DFT results

PET-OMAD-S (machine-learned potential) gives CdGeAs2 (cadmium germanium arsenide) [Aem2] a cell volume per atom of 25 Å³ per atom.

r2SCAN meta-GGA gives LaCrTeO6 [P-31c] (+0.75% uniaxial strain along [11-20]) a largest local magnetic moment (spin contribution) of 2.829 Bohr magnetons, a strain energy of 0.356 meV per atom and a tension-positive uniaxial stress of 1.251 GPa.

DFT (PBEsol) predicts that zinc-blende InP [F-43m] (-1% biaxial strain in the (001) plane) has a calculated lowest direct band-gap energy E_dir of 0.346 eV. Experimentally, unstrained InP (F-43m) has a band gap of 1.34 eV (298 K).

DFT (PBE) gives rock salt sodium chloride a cell volume per atom of 23 Å³ per atom. When it is measured, the volume is 22.42 Å³/atom (295 K, diffraction).

PET-OMat-S (machine-learned potential) predicts that Ba (barium) [Fm-3m] has a cell volume per atom of 65 Å³ per atom. In the lab, Ba (Im-3m) shows a volume of 62.50 Å³/atom (5 K, diffraction).

PET-OMat-S (machine-learned potential) gives GaInSb2 [P3m1] a compression modulus of 39 GPa.

rev-vdW-DF2 predicts that PbBr2 (lead(II) bromide) [Pnma] (+1% [100] uniaxial strain) has a lattice parameter a of 7.615 angstrom, a b-axis length of 4.450 angstrom, a length of lattice vector c of 12.97 angstrom, a crystallographic density Dx of 5.548 g/cm3, a mean nearest-neighbour distance of 3.056 angstrom and a shortest bond length from Pb to its first coordination sphere of 3.055 angstrom. Experimentally, unstrained PbBr2 (orthorhombic, Pnma) has a density of 6.71 g/cm³ (calculated density, presumably from X-ray cell).

DFT (PBEsol) gives NbTi3Si4 [Pmmm] (+0.5% biaxial strain in the (001) plane) a density of states N(E) averaged over approximately EF ± 0.2 eV of 0.599 states/eV per atom, a strain energy of 0.337 meV per atom and a ⟨σ∥⟩ (tension positive) of 0.771 GPa.

MACE-MPA-0 (machine-learned potential) predicts that M'-YTaO4 [P2/c] (+1.6% biaxial strain in the (001) plane) has a cell volume per atom of 13 Å³ per atom. When unstrained YTaO4 (P2/c) is measured, the volume is 12.21 Å³/atom (diffraction).

PET-OMAD-S (machine-learned potential) gives C15 BiAu2 (under 0.5 GPa) a lowest zone-center optical phonon frequency (negative if imaginary) of 16.06 cm^-1.

DFT (PBE) predicts that Sn2Ag3Ta3 [P4mm] has a density of states N(E) averaged over approximately EF ± 0.2 eV of 0.537 states/eV per atom.

MACE-MPA-0 (machine-learned potential) gives NiCo3Si8 [C2/m] (under biaxial strain of +0.5% in the (001) plane) a strain energy of 0.487 meV per atom and a ⟨σ∥⟩ (tension positive) of 1.188 GPa.

rev-vdW-DF2 predicts that Ge2Bi2SeTe4 [Cm] (under biaxial strain of +3% in the (001) plane) (remark: doubtful: the gap is so narrow that the bands may be crossed or inverted) has a calculated Eg of 0.1 eV.

PET-MAD-S 1.6 (machine-learned potential) predicts that Sn2ZrCaSi2 [Imm2] (remark: doubtful: it relaxed to a cell whose proportions differ from the given one's by over 8%; without LO-TO splitting) has a highest phonon wavenumber at q = 0 (without LO–TO splitting) of 324 cm^-1.

PET-OMat-S (machine-learned potential) predicts that HgMn [P4/mmm] (with the lattice vectors of PdHg) has a Voigt–Reuss–Hill shear modulus of 25.82 GPa, a Hill-averaged Young's modulus of 69.46 GPa, a second-order elastic constant C11 of 99.80 GPa, a second-order elastic constant C12 of 47.12 GPa, a second-order elastic constant C13 of 73.88 GPa and a second-order elastic constant C33 of 95.95 GPa.

HSE06 hybrid DFT predicts that a freestanding sheet of BiSbSe2Te (remark: doubtful) has an IP of 6.0 eV.

DFT (PBE) gives AlGa6N7 [C2/m] ((100) in-plane biaxial strain of +1%, no out-of-plane cell relaxation) (remark: doubtful) an effective mass of electrons of 0.24 m_e.

PBE+D3(BJ) gives Mo4Se3Te5 [Pm] (-2% biaxial strain in the (001) plane) a lattice parameter a of 6.097 angstrom, a b-axis length of 3.307 angstrom, a length of lattice vector c of 13.47 angstrom, a crystallographic density Dx of 7.742 g/cm3, a mean nearest-neighbour distance of 2.613 angstrom and a shortest bond length from Te to its first coordination sphere of 2.686 angstrom.

DFT (PBEsol) gives MgFeO2 [C2/m] (remark: not the ground state) a ΔHf of -1.8 eV atom⁻¹.

r2SCAN meta-GGA predicts that ZrHf2S6 [R-3] (under biaxial strain of +2% in the (0001) plane) has a calculated Eg of 1.2 eV.

DFT (PBE) predicts that Cu3IrTi4 [P4/mmm] has a cell volume per atom of 15 Å³ per atom.

DFT (PBEsol) predicts that NaGe2 [P-3m1] has a density of states N(E) averaged over approximately EF ± 0.2 eV of 0.451 states/eV per atom, an average electron speed at the Fermi level of 5.110 10⁵ m/s, a Voigt–Reuss–Hill shear modulus of 17.05 GPa, a Hill-averaged Young's modulus of 43.78 GPa, a second-order elastic constant C11 of 96.22 GPa and a second-order elastic constant C12 of 28.58 GPa.

GW (G0W0@PBE) gives PbSnO3 (lead metastannate) [P4mm] a calculated lowest direct band-gap energy E_dir of 3.265 eV. In experiments on PbSnO3 (Fd-3m), the band gap is 2.8 eV (powder, UV-vis diffuse reflectance).

DFT (PBE) predicts that CsCl-type ZrRu has a density of states N(E) averaged over approximately EF ± 0.2 eV of 0.303 states/eV per atom and an average electron speed at the Fermi level of 5.999 10⁵ m/s.

DFT (PBE) predicts that ZnCd2S2Se [Imm2] (under biaxial strain of -2.4% in the (010) plane) (remark: without LO-TO splitting) has a highest phonon wavenumber at q = 0 (without LO–TO splitting) of 288 cm^-1.

MS2 gives Ga3AlSbAs3 [Pm] (remark: doubtful: it includes the strain energy of another functional's geometry) a ΔHf of -0.3 eV atom⁻¹.

HSE06 hybrid DFT predicts that VTaK2O6 [Amm2] ((001) in-plane biaxial strain of -2.25%, no out-of-plane cell relaxation) has a calculated lowest direct band-gap energy E_dir of 3.878 eV.

DFT (PBE) gives CaCeZr2O7 [Imma] (+3% biaxial strain in the (100) plane) a strain energy of 20.00 meV per atom and a ⟨σ∥⟩ (tension positive) of 7.765 GPa.

mBJ predicts that Ag4ScKO4 [I-4m2] (remark: doubtful) has an effective mass of electrons of 0.54 m_e.

PET-OMat-S+D3(BJ) (machine-learned potential) gives CaF2 (calcium fluoride) [Fm-3m] (under biaxial strain of +1% in the (001) plane) a cell volume per atom of 14 Å³ per atom. Measurements on unstrained CaF2 (Fm-3m) find a volume of 13.58 Å³/atom (diffraction).

DFT (PBEsol) predicts that GaAlO3 [Cm] (+1.5% biaxial strain in the (100) plane, other dimensions held) has an effective mass of electrons of 0.30 m_e.

PBEsol+U gives CdHgPtGd [F-43m] a cell volume per atom of 21 Å³ per atom.